Within DFT (PBEsol), CdY4Se7 (Cm) (constrained to the MgY4Se7 lattice) (remark: without LO-TO splitting) is found to have a highest zone-center phonon of 230 cm⁻¹. Nb4Pd (Fmmm) was studied in DFT (PBEsol) (remark: without LO-TO splitting), where its highest zone-center phonon equals 214 cm⁻¹. V7Cr (I4/mmm) (+3% biaxial (001) strain at constant perpendicular cell length) was studied in r2SCAN meta-GGA (remark: without LO-TO splitting), where its highest zone-center phonon equals 261 cm⁻¹. Ti6GaSn2 (P-62m) was studied in PET-MAD-S 1.6 (machine-learned potential) (remark: without LO-TO splitting), where its highest zone-center phonon equals 307 cm⁻¹. NaMoTl2F6 (Fm-3m) was studied in HISS (remark: without LO-TO splitting), where its highest zone-center phonon equals 539 cm⁻¹. ordered Cs0.5Rb0.5O (Imm2) was studied in MACE-MPA-0 (machine-learned potential) (remark: without LO-TO splitting), where its highest zone-center phonon equals 751 cm⁻¹. Within EAM (force field), Ta7Mo (Cmmm) ((010) plane strained biaxially by -1.6%) (remark: without LO-TO splitting) is found to have a highest zone-center phonon of 192 cm⁻¹. NbNi2 (Cmcm) ((001) plane strained biaxially by +0.8%) was studied in DFT (PBEsol) (remark: without LO-TO splitting), where its highest zone-center phonon equals 243 cm⁻¹. Ca4TeSeF4 (Cmmm) was studied in PET-OMAD-S (machine-learned potential) (remark: without LO-TO splitting), where its highest zone-center phonon equals 360 cm⁻¹. Within DFT (PBEsol), Sr2CdO3 (Immm) (remark: without LO-TO splitting) is found to have a highest zone-center phonon of 397 cm⁻¹. Within HSE06 hybrid DFT, RbK4AuSb2 (R-3m) (remark: without LO-TO splitting) is found to have a highest zone-center phonon of 167 cm⁻¹. Within r2SCAN+D4, Ga2SiS (I-42d) (-1% [100] uniaxial strain) (remark: without LO-TO splitting) is found to have a highest zone-center phonon of 419 cm⁻¹. Within Hartree-Fock, K2AgIrCl6 (P-3m1) (+0.5% uniaxial strain along [1-100]) (remark: without LO-TO splitting) is found to have a highest zone-center phonon of 316 cm⁻¹. Within DFT-LDA, half-Heusler MgCuSb (F-43m) (remark: without LO-TO splitting) is found to have a highest zone-center phonon of 222 cm⁻¹. Within DFT (PBEsol), α-V2O5 (Pmmn) (+1.5% biaxial strain in the (100) plane) (remark: without LO-TO splitting) is found to have a highest zone-center phonon of 1035 cm⁻¹. In experiments on unstrained V2O5 (layered V2O5 (PDF 41-1426), Pmmn), the highest zone-centre phonon is 996 cm⁻¹ (powder, operando Raman spectroscopy). ScPtLi2 (P4/mmm) (at 10 GPa) was studied in DFT (PBEsol) (remark: without LO-TO splitting), where its highest zone-center phonon equals 482 cm⁻¹. Pd2In3 (P-3m1) was studied in DFT (PBEsol) (remark: doubtful: the k-mesh, or the interpolation on it, may be too coarse; without LO-TO splitting), where its highest zone-center phonon equals 179 cm⁻¹. Within PET-OMat-S+D3(BJ) (machine-learned potential), Bi3S3O2 (I4/mmm) (remark: without LO-TO splitting) is found to have a highest zone-center phonon of 524 cm⁻¹. YbPt2Si2 (I4/mmm) was studied in r2SCAN meta-GGA (remark: doubtful; without LO-TO splitting), where its highest zone-center phonon equals 425 cm⁻¹. Within DFT (PBEsol), LiHg2AlSe4 (I-4) (+3% biaxial (110) strain at constant perpendicular cell length) (remark: without LO-TO splitting) is found to have a highest zone-center phonon of 337 cm⁻¹. In4Al2AsSb5 (P3m1) was studied in PET-OMat-S (machine-learned potential) (remark: without LO-TO splitting), where its highest zone-center phonon equals 303 cm⁻¹. Be3ZnSe4 (P-43m) (at 10 GPa) was studied in PET-OMat-S (machine-learned potential) (remark: without LO-TO splitting), where its highest zone-center phonon equals 612 cm⁻¹. TiPd2 (I4/mmm) (uniaxial strain ∥ [001]: -3%, transverse dimensions constant) was studied in MEAM (force field) (remark: without LO-TO splitting), where its highest zone-center phonon equals 297 cm⁻¹. Within MACE-MPA-0 (machine-learned potential), Al6P3SbAs2 (Cm) (constrained to the Ga6P3SbAs2 lattice) (remark: without LO-TO splitting) is found to have a highest zone-center phonon of 396 cm⁻¹.